{"compound": "orthorhombic bromine trifluoride (BrF₃)", "space_group": "Cmc2₁", "method": "vdW-DF-C09", "remark": "doubtful: it relaxed to a cell whose proportions differ from the given one's by over 8%", "computed bandgap [eV]": 1.72}
{"compound": "Cd2HgSe3", "space_group": "P3m1", "method": "Stillinger-Weber (force field)", "Voigt–Reuss–Hill shear modulus [GPa]": 26.62, "Hill-averaged Young's modulus [GPa]": 68.39, "elastic stiffness c11 [GPa]": 91.36, "elastic stiffness c12 [GPa]": 35.10, "elastic stiffness c13 [GPa]": 32.22, "elastic stiffness c33 [GPa]": 94.28}
{"compound": "trigonal CoNi₂Si₆", "space_group": "P3̄m1", "method": "SevenNet-l3i5 (machine-learned potential)", "average volume per atom [Å³/atom]": 13.1}
{"compound": "orthorhombic ordered Ti₀.₅Hf₀.₅O₂", "space_group": "Pmma", "method": "GGA-PBE", "computed minimum vertical band gap [eV]": 3.734}
{"compound": "Al2AsSb", "space_group": "R3m", "method": "r²SCAN", "reciprocal of the direction-averaged inverse hole effective mass [m_0]": 0.224}
{"compound": "monoclinic In₂GaScN₄", "space_group": "Pm", "system": "using the In₂GaAlN₄ cell parameters", "method": "HSE", "computed bandgap [eV]": 2.27}
{"compound": "zinc blende aluminum phosphide", "method": "DFT-LDA", "remark": "without LO-TO splitting", "highest optical phonon frequency at Γ [cm⁻¹]": 440, "measured": "zone-centre TO phonon = 54.5 meV (zincblende)"}
{"compound": "α-CsCrCl3", "space_group": "P63/mmc", "system": "spins alternating (0001) planes", "method": "GGA-PBE", "magnetic moment per atom [μB/atom]": 0.00}
{"compound": "tetragonal ordered CdTe₀.₅Se₀.₅", "space_group": "P4̄m2", "system": "-2.4% isotropic strain within the (110) plane", "method": "mBJ", "reciprocal of the direction-averaged inverse hole effective mass [m_0]": 0.349}
{"compound": "CdZn5S6", "space_group": "P3m1", "method": "DFT-LDA", "bulk modulus B_0 [GPa]": 82}
{"compound": "orthorhombic TiAlAs", "space_group": "Fdd2", "method": "r²SCAN", "average volume per atom [Å³/atom]": 15.7}
{"compound": "monoclinic Pb₂SiC", "space_group": "Cm", "method": "r²SCAN", "electronic density of states near the Fermi level (within about 0.2 eV) [states/eV per atom]": 0.359}
{"compound": "cubic rubidium aluminate (RbAlO₂)", "space_group": "Fd3̄m", "method": "LAK", "average volume per atom [Å³/atom]": 16.2, "measured": "volume = 15.47 Å³/atom (diffraction)"}
{"compound": "cubic Co₃AlF₁₂", "space_group": "Im3̄m", "method": "PBE+U", "E_f [eV/atom]": -2.56}
{"compound": "cubic iron(II,III) oxide", "method": "RPBE", "remark": "doubtful: the average over energy may be far from the value at the Fermi level itself, and can even change the other way", "electron spin polarization in an energy window around E_F [%]": -77.62}
{"compound": "monoclinic ThCN", "space_group": "C2/m", "system": "+2% isotropic strain within the (100) plane", "method": "r²SCAN", "average volume per atom [Å³/atom]": 17.4}